## monoclinic RbNaCoMnSe₃ (space group No. 5)
r²SCAN results
largest atomic magnetic moment: 4.08 Bohr magnetons
volume magnetization μ_0M: 0.00 T
ferromagnetic stabilization energy relative to the lowest competing magnetic order: -188 meV per magnetic atom

## trigonal LiFeSe₂ (space group No. 156)
r2SCAN+rVV10 results
largest atomic magnetic moment: 3.50 Bohr magnetons
volume magnetization μ_0M: 0.00 T
ferromagnetic stabilization energy relative to the lowest competing magnetic order: -249 meV per magnetic atom

## tetragonal ZnSnP₂ (space group No. 115)
r²SCAN results
heat of formation: -0.27 eV/atom
experiment: ZnSnP2 (I-42d): formation enthalpy -86.6 kJ/mol

## tetragonal Ta₃Te (space group No. 129)
r²SCAN results
incompressibility: 61 GPa

## tetragonal In₂GeO₂ (space group No. 113)
r²SCAN results
crystallographic density D_x: 5.76 g/cm^3
energy relative to competing phases: 12 meV/atom
cohesive energy (E_coh): 4.10 eV/atom

## monoclinic NaCu₂F₆ (space group No. 12)
r²SCAN results
remark: the magnetic order is undecided
largest atomic magnetic moment: 1.02 Bohr magnetons
volume magnetization μ_0M: 0.32 T
ferromagnetic stabilization energy relative to the lowest competing magnetic order: 0.0 meV per magnetic atom

## monoclinic NbCo₂ (space group No. 12)
r2SCAN+rVV10 results
cell volume per atom: 13.2 A^3/atom
experiment: NbCo2 (Fd-3m): volume 12.95 Å³/atom (diffraction)

## hexagonal Ti₁₂MnAl₃ (space group No. 187)
r²SCAN results
largest atomic magnetic moment: 3.69 Bohr magnetons
volume magnetization μ_0M: 0.00 T
spin polarization ratio at the Fermi energy (absolute value): 0.00 %
ferromagnetic stabilization energy relative to the lowest competing magnetic order: -91 meV per magnetic atom